Calculated properties

We ran r2SCAN meta-GGA on half-Heusler HoPdSb and found that its volume is 23 Å³ per atom. When Sc$_5$ZrAs$_6$ (C2/m, No. 12) is calculated with r2SCAN meta-GGA, the volume is 20 Å³ per atom. When La$_3$SnO$_2$ (I4/mmm, No. 139) is calculated with r2SCAN meta-GGA, the volume is 24 Å³ per atom. We ran r2SCAN meta-GGA on LiMgCd$_6$ (P$\bar{6}$m2, No. 187) and found that its volume is 20 Å³ per atom. We ran r2SCAN meta-GGA on Sc$_4$ZrCu$_5$ (P4/mmm, No. 123) and found that its volume is 17 Å³ per atom. When SrCo$_2$O$_4$ (P2$_1$/m, No. 11) is calculated with r2SCAN+U, the volume is 11 Å³ per atom. When BaRhAgSb$_2$ (P4/nmm, No. 129) is calculated with r2SCAN+rVV10, the volume is 25 Å³ per atom. When PdAuS$_2$ (R$\bar{3}$m, No. 166) is calculated with r2SCAN meta-GGA, the volume is 20 Å³ per atom. When CsRbY$_2$Se$_4$ (P$\bar{6}$m2, No. 187) is calculated with r2SCAN+rVV10, the volume is 31 Å³ per atom. When CaLa$_4$As$_5$ (Immm, No. 71) is calculated with r2SCAN+rVV10, the volume is 29 Å³ per atom. When (NO$_2$)OsF$_6$ (Cmmm, No. 65) is calculated with r2SCAN+rVV10, the volume is 13 Å³ per atom. When Tl$_2$PbHfS$_4$ (C2/c, No. 15) is calculated with r2SCAN+rVV10, the volume is 25 Å³ per atom. Experimentally, it has a volume of 25.19 Å³/atom (296 K, diffraction).